{"compound": "Mg2CdC3N6", "space_group": "C2/m", "method": "r2SCAN meta-GGA", "remark": "doubtful: it includes the strain energy of another functional's geometry", "ΔE_mix vs. R-3m MgCN2 and R-3m CdCN2 [meV per atom]": 5.636}
{"compound": "In4TeSeS2", "space_group": "P3m1", "system": "substitutional Cl on the Te site (Cl_Te), 1 out of 4", "method": "PBE+D3(BJ)", "remark": "doubtful", "net spin magnetization integrated over the cell [Bohr magnetons]": 0.218, "maximum site-projected spin moment [Bohr magnetons]": 0.015}
{"compound": "Ga2AlP3", "space_group": "Cm", "system": "substitutional Te on the P site (Te_P) (next to 1 Al and 3 Ga), 1 out of 15", "method": "DFT (PBEsol)", "remark": "doubtful: it includes the strain energy of another functional's geometry", "energy of substitution [eV]": 1.41}
{"compound": "Ge4Te3Se", "system": "Sb substituting for Te (site 2 of 2) in a sheet, 16.7% Sb", "method": "DFT (PBEsol)", "remark": "doubtful", "net spin magnetization integrated over the cell [Bohr magnetons]": 0.290, "maximum site-projected spin moment [Bohr magnetons]": 0.029}
{"compound": "Al3As2Sb", "space_group": "Imm2", "system": "(100) surface plane, 8.3 Å thin film", "method": "rSCAN", "calculated E_gap [eV]": 1.28}
{"compound": "hcp Y", "method": "DFT (PBEsol)", "remark": "doubtful", "Fermi velocity averaged over the Fermi surface [10⁵ m/s]": 2.655}
{"compound": "Si3Ge", "space_group": "P-4m2", "method": "DFT-LDA", "VRH shear modulus G [GPa]": 63.89, "Young's modulus (Voigt–Reuss–Hill average) [GPa]": 155.4, "ΔH_mix from the Fd-3m end members Si and Ge [meV per atom]": 10.13, "Hill-averaged Poisson ratio": 0.216, "longitudinal wave velocity of the polycrystalline aggregate [km/s]": 7.374, "v_t (polycrystal) [km/s]": 4.436}
{"compound": "Ge2PBr", "space_group": "Pmn21", "method": "r2SCAN meta-GGA", "remark": "doubtful: the k-points may have missed a band edge, or a crossing of bands", "electron band mass [m_0]": 0.54}
{"compound": "B20 NiSi", "space_group": "P213", "system": "(110) surface, 9.6 Å film", "method": "AM05", "specific surface energy [J m⁻²]": 1.44}
{"compound": "HfZr2Ni3Al3", "space_group": "Amm2", "method": "PET-OMat-S (machine-learned potential)", "formation energy per atom [eV/atom]": -0.65}
{"compound": "β-MoB", "space_group": "Cmcm", "method": "r2SCAN meta-GGA", "lattice constant a [angstrom]": 3.150, "lattice parameter b [angstrom]": 8.505, "lattice constant c [angstrom]": 3.084, "D_calc [g/cm3]": 8.580, "mean NN distance [angstrom]": 2.083, "minimum interatomic distance [angstrom]": 1.847, "experimental value": "a = 3.142, b = 8.496, c = 3.072 Å (on the paper's own axes), density 8.4 g/cm³ (β)"}
{"compound": "Cu2ZnGeSe4", "space_group": "I-4", "system": "substitutional Mn on the Cu site (Mn_Cu) (site 1 of 2), 25% Mn-doped", "method": "TPSS", "net spin magnetization integrated over the cell [Bohr magnetons]": 4.094, "maximum site-projected spin moment [Bohr magnetons]": 3.791}
{"compound": "V3CrO8", "space_group": "Cmmm", "system": "substitutional Sc on the vanadium site (Sc_V) (site 2 of 2), 1 out of 6", "method": "r2SCAN meta-GGA", "density of states within about 0.4 eV of the Fermi energy [states/eV per atom]": 0.214, "near-E_F spin polarization [%]": 95.31, "net spin magnetization integrated over the cell [Bohr magnetons]": 8, "maximum site-projected spin moment [Bohr magnetons]": 2.053}
{"compound": "W6MoN7", "space_group": "Cm", "system": "neutral vacancy on the N sublattice (V_N) (site 5 of 7), 42 atoms per supercell", "method": "r2SCAN meta-GGA", "density of states within about 0.4 eV of the Fermi energy [states/eV per atom]": 0.436}
{"compound": "AuAl", "system": "(001) thin film, thickness ~12 Å, Sn replacing the outermost Al atoms", "method": "WC", "E_vac − E_F [eV]": 4.32}
{"compound": "α-Ga2O3", "space_group": "R-3c", "method": "LDA (VWN)", "calculated max. energy gap near E_F [eV]": 2.781, "calculated ε(lowest unoccupied) − ε(highest occupied) [eV]": 2.781, "experimental value": "band gap 5.1 eV (α, corundum)"}
{"compound": "B11 TiCu", "system": "(001) surface plane, 11.7 Å thin film", "method": "DFT (PBEsol)", "E_vac − E_F [eV]": 4.28}
{"compound": "vysotskite (PdS)", "system": "neutral vacancy on the Pd sublattice (V_Pd) (site 1 of 3), palladium-rich, 32 atoms/cell", "method": "r2SCAN meta-GGA", "remark": "doubtful: it includes the strain energy of another functional's geometry", "E_form [eV]": 2.68}
{"compound": "insizwaite (PtBi2)", "system": "(001) surface plane, 6.7 Å thin film", "method": "DFT (PBEsol)", "specific surface energy [J m⁻²]": 0.69}
{"compound": "Sn3ZnO4", "space_group": "Pmm2", "system": "sheet, 1 layer", "method": "PBE+D3(BJ)", "remark": "doubtful", "ionization potential (IP) [eV]": 4.88}
{"compound": "NiPdGe", "space_group": "P-62m", "method": "r2SCAN meta-GGA", "remark": "doubtful", "density of states within about 0.4 eV of the Fermi energy [states/eV per atom]": 0.386}
{"compound": "GaAl3N4", "space_group": "Pm", "method": "DFT (PBE)", "formation energy per atom [eV/atom]": -1.15}
{"compound": "zinc-blende GaAs", "space_group": "F-43m", "system": "neutral vacancy on the As sublattice (V_As), gallium-rich, 32 atoms/cell", "method": "DFT (PBEsol)", "E_form [eV]": 2.69}
{"compound": "NbPtSSe3", "space_group": "P3m1", "system": "neutral vacancy on the Nb sublattice (V_Nb), 24 atoms per supercell", "method": "rev-vdW-DF2", "density of states within about 0.4 eV of the Fermi energy [states/eV per atom]": 0.368}
{"compound": "PdAu", "space_group": "R-3m", "system": "neutral antisite Pd on the Au sublattice (Pd_Au), palladium-rich, 32 atoms/cell", "method": "DFT (PBE)", "remark": "doubtful: it includes the strain energy of another functional's geometry", "E_form [eV]": -0.03}
{"compound": "3R-MoS2", "method": "HSE06@PBE", "calculated E_gap [eV]": 1.25}
{"compound": "cubic perovskite RbCaCl3", "method": "DFT-LDA", "electron band mass [m_0]": 0.40}
{"compound": "NaZnAs", "space_group": "P4/nmm", "system": "neutral Na-on-As antisite, under +2.25% of biaxial strain in the (001) plane, 24-atom cell", "method": "r2SCAN meta-GGA", "remark": "doubtful", "net spin magnetization integrated over the cell [Bohr magnetons]": 0.222, "maximum site-projected spin moment [Bohr magnetons]": 0.010}
{"compound": "SnSiO4", "space_group": "C2221", "method": "DFT-LDA", "electron band mass [m_0]": 0.55}
{"compound": "GaAlO3", "space_group": "R32", "system": "substitutional Pb on the Ga site (Pb_Ga), 1 out of 8", "method": "DFT (PBEsol)", "net spin magnetization integrated over the cell [Bohr magnetons]": 0.924, "maximum site-projected spin moment [Bohr magnetons]": 0.247}
{"compound": "WMo2ReS8", "space_group": "Pmm2", "system": "neutral S vacancy (next to 1 Mo and 2 Re), 24-atom cell, from the pure elements", "method": "PET-MAD-S 1.6 (machine-learned potential)", "remark": "doubtful: it includes the strain energy of another functional's geometry", "E_form [eV]": 1.85}
{"compound": "NaTiWO4", "space_group": "P3m1", "system": "free-standing 2D crystal, 1-layer", "method": "optB86b-vdW", "remark": "doubtful", "E_vac − E_F [eV]": 6.80}